{"formula": "LiPt₂", "sg": "Fd-3m", "xc": "DFT-PBE", "bulk modulus B0 [GPa]": 137}
{"formula": "Pt", "sg": "Fm-3m", "xc": "DFT-PBEsol", "remark": "doubtful", "bulk modulus B0 [GPa]": 293, "experiment": "bulk modulus 278.3 GPa (298 K, isothermal)"}
{"formula": "WMo₃", "sg": "Pmma", "xc": "PET-MAD-S 1.6 (machine-learned potential)", "bulk modulus B0 [GPa]": 192}
{"formula": "cubic barium zirconate", "xc": "PET-MAD-S 1.6 (machine-learned potential)", "bulk modulus B0 [GPa]": 153}
{"formula": "B1 magnesium selenide", "xc": "DFT-PBE", "bulk modulus B0 [GPa]": 61, "experiment": "bulk modulus 62.8 GPa (powder, energy-dispersive X-ray diffraction under pressure)"}
{"formula": "copper indium sulfide (CuInS₂)", "sg": "Pmn2₁", "xc": "PET-MAD-S 1.6 (machine-learned potential)", "bulk modulus B0 [GPa]": 64, "experiment": "CuInS2 (chalcopyrite, I-42d): bulk modulus 71.1 GPa"}
{"formula": "HgZn₃Te₄", "sg": "P3m1", "xc": "DFT-PBEsol", "bulk modulus B0 [GPa]": 47}
{"formula": "NbAl₁₂", "sg": "Im-3", "xc": "PET-OMat-S (machine-learned potential)", "bulk modulus B0 [GPa]": 80}